Computed values

SnGe5C2 [R3m], +1.5% biaxial strain in the (0001) plane, other dimensions held by PBEsol -> lowest optical phonon frequency at Γ (imaginary shown as negative) 48.47 cm⁻¹
cesium thallium niobium telluride (CsTl2NbTe4) [#121] by mBEEF (remark: doubtful) -> electron effective mass m* 1.25 mₑ
LaPtBN [#129] by MACE-MPA-0 (machine-learned potential) -> lowest optical phonon frequency at Γ (imaginary shown as negative) 68.75 cm⁻¹
NbW intermetallic [#74] by HSE06 -> mean atomic volume 17 Å³/atom
lead cadmium selenide (Pb6CdSe7) [#139] by optB88-vdW -> mean atomic volume 30 Å³/atom
Zn6S5O [#6] by AM05 -> heat of formation -0.9 eV atom⁻¹
TiCuB [Cmcm], -0.75% biaxial strain in the (001) plane by N12 -> density of states N(E) averaged over approximately EF ± 0.2 eV 0.365 states/eV per atom, energy relative to the unstrained structure 1.586 meV/atom, average of the two in-plane principal stresses (tension taken as positive) -2.937 GPa
barium platinum silicide (BaPtSi3) [#107] by PBEsol -> mean atomic volume 19 Å³/atom
CaMgTl2 [Fm-3m] by PBEsol -> calculated VBM–CBM gap 0.0 eV
hafnium zinc nitride (Hf2ZnN) [#12] by HSE06 -> density of states N(E) averaged over approximately EF ± 0.4 eV 0.296 states/eV per atom
TiRuAl intermetallic [#63] by MACE-MPA-0 (machine-learned potential) (remark: without LO-TO splitting) -> ω_max(Γ) 346 cm⁻¹
rutile SnO2, +0.8% uniaxial strain along [110] by rigid-ion Morse (force field) (remark: without LO-TO splitting) -> ω_max(Γ) 849 cm⁻¹; vs measured: unstrained SnO2 (rutile (cassiterite), P42/mnm): highest zone-centre phonon = 773 cm⁻¹ (Raman)
strontium gold silicide (SrAuSi) [#187] by PET-OMat-S (machine-learned potential) (remark: without LO-TO splitting) -> ω_max(Γ) 279 cm⁻¹
Sr2Ca2Ru4Si3Ge [#107] by PET-OMAD-S (machine-learned potential) -> bulk modulus 54 GPa
strontium calcium gold antimonide (SrCa3Au2Sb2) [#115] by PBEsol (remark: doubtful: the gap is so narrow that the bands may be inverted) -> directional harmonic mean hole mass ⟨1/mh*⟩⁻¹ 0.076 mₑ
V2AuC [R-3m] by LDA -> mean atomic volume 12 Å³/atom
In2Al2AsSb3 [#115] by LDA -> calculated min. direct gap 0.217 eV
Nb2CN [#59] by HSE06 (remark: doubtful: it includes the strain energy of another functional's geometry) -> heat of formation -0.9 eV atom⁻¹
SrMg2PtGa [I4mm] by M06-SX -> calculated VBM–CBM gap 0.0 eV
tantalum vanadium molybdenum oxide (TaV2MoO6) [#146], at 7.5 GPa by HSE06 (remark: doubtful) -> calculated VBM–CBM gap 1.9 eV
titanium vanadium tantalum carbide (TiV2TaC4) [#160] by SOGGA11 -> density of states N(E) averaged over approximately EF ± 0.2 eV 0.464 states/eV per atom
pyrochlore Lu2Hf2O7 by AM05 -> calculated min. direct gap 2.739 eV
ordered Sn0.5Ge0.25Si0.25 [#42], -1.5% biaxial strain in the (100) plane by GFN1-xTB (tight binding) (remark: doubtful: it relaxed to a cell whose proportions differ from the given one's by over 8%) -> mean atomic volume 28 Å³/atom
BaIr2Cu intermetallic [#160], -1.2% biaxial strain in the (0001) plane by PBEsol -> density of states N(E) averaged over approximately EF ± 0.2 eV 1.006 states/eV per atom, mean carrier speed at the Fermi energy 2.638 10⁵ m/s, energy relative to the unstrained structure 7.743 meV/atom, average of the two in-plane principal stresses (tension taken as positive) -4.740 GPa
Al2GaPO7 [#8] by BEEF-vdW -> transverse sound velocity vt of the polycrystalline aggregate 4.443 km/s, Debye temperature from elastic wave velocities 668.4 K
ZrNi5 [Cmmm], +1.6% uniaxial strain along [010] by r2SCAN -> mean atomic volume 12 Å³/atom
strontium scandium ruthenium oxide (Sr2ScRuO6) [#225], on the lattice of Ba2ScRuO6 by PBEsol -> lowest optical phonon frequency at Γ (imaginary shown as negative) -111.7 cm⁻¹
Pd2CdZn6 [P-62m] by r2SCAN -> mean atomic volume 15 Å³/atom
In2SnTe [I-42d] by PBEsol -> lowest optical phonon frequency at Γ (imaginary shown as negative) 31.81 cm⁻¹
cesium lithium iridium bromide (Cs2LiIrBr6) [#164] by PET-OMat-S (machine-learned potential) -> G_VRH 3.75 GPa, E_VRH 9.67 GPa, elastic modulus C11 18.47 GPa, elastic modulus C12 5.11 GPa, elastic modulus C13 0.20 GPa, elastic modulus C33 20.56 GPa
Cd3Zn2Se3STe [#8], -1% uniaxial strain along [010] by CHGNet 0.3.0+D3(BJ) (machine-learned potential) (remark: without LO-TO splitting) -> ω_max(Γ) 236 cm⁻¹
ZrTaSnSe6 [P3m1] by HSE06+D3(BJ) -> heat of formation -0.9 eV atom⁻¹